Computed values

According to PET-OMat-S (machine-learned potential), Zr₂HfN₃ (P3̄m1, #164) (-0.5% [112̄0] uniaxial strain) has an atomic volume of 12 Å³ per atom.
At the PBEsol level, LiYSe2 (R-3m) shows an atomic volume of 22 Å³ per atom.
According to PET-OMat-S (machine-learned potential), CdCo3O4 (P-4m2) (remark: not the ground state) has an atomic volume of 13 Å³ per atom.
At the PBEsol level, MgAl₂O₄ (magnesium aluminum oxide) (I4/mmm, #139) shows an atomic volume of 10 Å³ per atom. In the lab, MgAl2O4 (Fd-3m) shows a volume of 9.42 Å³/atom (diffraction).
At the PBE level, ordered Hg₀.₅Cd₀.₅Te (F4̄3m, #216) shows an atomic volume of 36 Å³ per atom.
According to RPBE, CsRbCl2 (R-3m) has an atomic volume of 45 Å³ per atom.
At the Stillinger-Weber (force field) level, Hg3S2Se (P3m1) shows an atomic volume of 26 Å³ per atom.
At the PET-OMat-S (machine-learned potential) level, GaAlNAs (R3m, #160) shows an atomic volume of 19 Å³ per atom.
According to PBEsol, ZnC6 (P6/mmm) has an atomic volume of 15 Å³ per atom.
At the PBEsol level, C15 Ir₂Sr shows an atomic volume of 19 Å³ per atom.
According to PBE+D3(BJ), ordered In₀.₇₅Ga₀.₂₅Se₀.₇₅S₀.₂₅ (P3m1, #156) (+0.5% (0001) biaxial strain) has an atomic volume of 28 Å³ per atom.
According to PBEsol, Hf2Pt2S7Se (Cm) has an atomic volume of 21 Å³ per atom.